Computed values

Compound & Space group & Case & Functional & Remark & Result & measured \\
\hline
Ge4SnC3 & P3m1 & neutral vacant tin site, 32-atom cell & AM05 & doubtful & density of states within about 0.4 eV of the Fermi level 0.215 states/eV per atom & - \\
cuprite (copper(I) oxide) & - & (111) surface, 9.8 Å film & PBEsol & - & ionization energy 4.89 eV & ionisation energy = 5.78 eV ((111) face, 90 K, 6 eV laser photoemission) \\
PbGe3Te4 & Cm & - & r2SCAN & doubtful & electron effective mass 0.24 electron masses & - \\
Th2SbN2 & I4/mmm & neutral Th interstitial, under -2% of biaxial strain in the (001) plane, 25-atom cell & PBEsol & - & largest shift of a host atom 0.629 Å & - \\